SevenNet-l3i5 (machine-learned potential) predicts that NbSb2O6 (Pbca) has a lowest optical-branch frequency at the BZ center (negative for an imaginary mode) of -219.0 cm⁻¹.
PBEsol gives tetragonal KLaTi2O6 (P4/mmm) a formation energy of -3.17 eV per atom.
PBE gives rhombohedral LuYSc2O6 (R32) a cell volume per atom of 12.7 Å³/atom.
PBE gives Dy3Co4Sn4 (Immm) a cell volume per atom of 20.1 Å³/atom.
PBE+U predicts that hexagonal BiMn3O6 (P6_3mc) has a total magnetic moment per atom of 1.20 μB/atom.
PBEsol predicts that orthorhombic HgSO4 (Pmn2_1) has a cell volume per atom of 12.8 Å³/atom. Measurements on it find a volume of 12.65 Å³/atom (diffraction).
r2SCAN predicts that Ge6SSe3Te2 (C2/m) (at 3 GPa) has a unit-cell parameter a of 17.33 Å, a b-axis length of 3.978 Å, a lattice constant c of 7.943 Å, a mass density of 5.987 g/cc, a mean NN distance of 2.753 Å and a d_min(Te–first shell) of 2.837 Å.
PET-OMat-S (machine-learned potential) predicts that rhombohedral AgNbP2 (R-3m) (remark: without LO-TO splitting) has a highest optical phonon frequency at Γ of 328 cm⁻¹.